Computed values

[GGA-PBE] In3AlP3Bi in Amm2, No. 38: cell volume per atom = 24 Å^3/atom
[GGA-PBE] GaSb: cell volume per atom = 30 Å^3/atom
[PET-MAD-S 1.6+D3(BJ) (machine-learned potential)] Se in P3121, +1% biaxial strain in the (0001) plane (remark: doubtful: it relaxed to a cell whose proportions differ from the given one's by over 8%): cell volume per atom = 28 Å^3/atom [measured: unstrained Se (P3121): volume = 26.10 Å³/atom (diffraction)]
[GGA-PBEsol] LuYSc2O6 in P4/mmm, No. 123: cell volume per atom = 12 Å^3/atom
[r²SCAN] SiC in P63/mmc: cell volume per atom = 8 Å^3/atom [measured: SiC (R3m): volume = 10.35 Å³/atom (diffraction)]
[GGA-PBE] PtPd2RuSi4 in Pm: cell volume per atom = 15 Å^3/atom
[GGA-PBE] α-Sc: cell volume per atom = 25 Å^3/atom [measured: volume = 24.97 Å³/atom (diffraction)]
[PET-OMat-S (machine-learned potential)] MgO in Fm-3m, +0.8% biaxial strain in the (111) plane: cell volume per atom = 10 Å^3/atom [measured: unstrained MgO (Fm-3m): volume = 9.35 Å³/atom (300 K, diffraction)]
[GGA-PBE] Zr2HF in P-4m2: cell volume per atom = 15 Å^3/atom
[GGA-PBE] Y2TaNbO8 in P2, at 8 GPa: cell volume per atom = 12 Å^3/atom
[GGA-PBEsol] CdSnMgO3 in Pmm2, No. 25: cell volume per atom = 17 Å^3/atom
[GGA-PBEsol] ordered Ge1.5Si1.5N4 in P-6, No. 174, under biaxial strain of -1.5% in the (0001) plane: cell volume per atom = 11 Å^3/atom